First-principles data

1T-hafnium disulphide (space group P-3m1) by GW (G0W0 from PBE) → theoretical band gap 2.0 eV; vs measured: band gap = 1.99 eV (1T, CdI2-type, 300 K, optical absorption)